PBEsol predicts that orthorhombic Ag₂CaGeS₂Se₂ (Fmm2) has a hole mass (harmonic mean over directions) of 0.593 m_e.

LDA predicts that tetragonal Sc₄FeCo (P4/mmm) (remark: doubtful: it includes the strain energy of another functional's geometry) has an energy of formation of -0.2 eV per atom.

r2SCAN+rVV10 predicts that TaCo3Si5 (I-4m2) has a volume of 13 Å³ per atom.

r2SCAN predicts that Nb2V3Fe (R-3m) (-1.6% biaxial strain in the (0001) plane) has a lattice constant a of 4.947 Å, a lattice constant c of 12.11 Å, a density of 7.654 g/cm³, a mean distance to the nearest neighbour of 2.609 Å, a shortest distance from V to its first shell of neighbours of 2.473 Å and a longest distance from V to its first shell of neighbours of 2.474 Å.

r2SCAN gives tetragonal La₂YScGa₄ (P4/mmm) a calculated band gap of 0.0 eV.

LDA predicts that tetragonal Ti₈AgPdZn₂ (I4/mmm) has a density of states within about 0.4 eV of the Fermi level of 0.818 states/eV per atom.

WC predicts that monoclinic PdNi₄ (C2/m) has a density of states within about 0.2 eV of the Fermi level of 1.678 states/eV per atom, a spin polarisation near the Fermi level of -80.89 % and a largest spin moment on one atom of 0.691 μB.

HSE06+D3 predicts that CHBr3 (P63) (at 8 GPa) (remark: doubtful) has a hole mass (harmonic mean over directions) of 0.756 m_e.

AM05 predicts that trigonal Cr₄Co₂CAs (P3̄m1) (on the lattice of Cr4Zn2CAs) has a density of states within about 0.2 eV of the Fermi level of 1.199 states/eV per atom and a largest spin moment on one atom of 0.000 μB.

HSE06 predicts that tetragonal YFeCd₅ (P4/mmm) (-0.8% biaxial strain in the (110) plane) (remark: not the ground state) has a net moment of 0.0 μB per atom.

MS-B86bl predicts that trigonal In₄Ga₂Se₅S (P3m1) (at 4 GPa) has a mean electron mass of 0.12 electron masses.

WC gives rhombohedral Ba₃SeO₆ (R3̄) a mean electron mass of 0.57 electron masses.

r2SCAN predicts that orthorhombic Au₄In₃Sb (Fmmm) has a calculated band gap of 0.0 eV.

r2SCAN+rVV10 gives monoclinic Y₂Ag₂In₃ (C2/m) a volume of 23 Å³ per atom.

DD-PBE0 predicts that LiCaCl3 (Cmc21) has a calculated smallest direct gap of 8.265 eV.

PBEsol gives tetragonal Ba₂Pt₃HgSn₄ (P4̄m2) (remark: doubtful) a density of states within about 0.2 eV of the Fermi level of 0.445 states/eV per atom.

PBEsol predicts that Hf3Ge4 (Cmcm) has an energy of formation of -0.6 eV per atom.

r2SCAN-L gives orthorhombic PtPd₂Al (Fmmm) (-1% uniaxial strain along [100]) a density of states within about 0.2 eV of the Fermi level of 0.580 states/eV per atom.

PET-OMAD-S (machine-learned potential) gives trigonal NaLiZnTe₂ (P3m1) (+1.5% biaxial strain in the (0001) plane) a volume of 26 Å³ per atom.

HSE06 gives rhombohedral SbBSe (R3̄m) a calculated band gap of 0.0 eV.

PET-MAD-S 1.6 (machine-learned potential) gives PbFCl-type LaSF (+1% biaxial strain in the (001) plane) a volume of 19 Å³ per atom. As measured, unstrained LaSF (P4/nmm) has a volume of 19.09 Å³/atom (diffraction).

HSE06 gives orthorhombic Zn₂OCl₂ (Fddd) (+1.5% uniaxial strain along [001]) a volume of 17 Å³ per atom.

PBEsol predicts that monoclinic ZrTa₃Si₃Ge (Pm) has a density of states within about 0.2 eV of the Fermi level of 0.532 states/eV per atom.

SCAN+rVV10 predicts that tetragonal Au₃BiSe₄ (I4̄2m) has a density of states within about 0.2 eV of the Fermi level of 0.575 states/eV per atom.

PBEsol predicts that ilmenite-type ZnTiO3 (R-3) (+3% biaxial strain in the (0001) plane, other dimensions held) (remark: doubtful) has a hole mass (harmonic mean over directions) of 1.552 m_e.

PBEsol gives rhombohedral MgAl₂O₄ (R3m) (-3.6% uniaxial strain along [11-20], other dimensions held) a mean electron mass of 0.43 electron masses.

LDA predicts that rhombohedral TiSnPtS₆ (R3) (remark: doubtful: the gap is so narrow that the bands may be inverted) has a mean electron mass of 1.05 electron masses.

r2SCAN predicts that rhombohedral Ag₃NO₃Se (R3c) (+1.5% uniaxial strain along [1-100]) (remark: doubtful) has a hole mass (harmonic mean over directions) of 1.503 m_e.

WC gives trigonal Mg₂HgBeTe₄ (P3m1) a mean electron mass of 0.10 electron masses.

rVV10 gives triclinic C₃₄H₂₀F₄O₂ (P1̄) (at 3 GPa) a lowest optical phonon at the zone centre (negative if imaginary) of 67.31 cm⁻¹.

PBEsol predicts that orthorhombic Cu₂HfTe₃ (Imm2) (remark: without LO-TO splitting) has a top optical phonon of 194 cm⁻¹.

MACE-MPA-0 (machine-learned potential) predicts that AlSiSb (P3m1) (-1.5% biaxial strain in the (11-20) plane) has a volume of 26 Å³ per atom.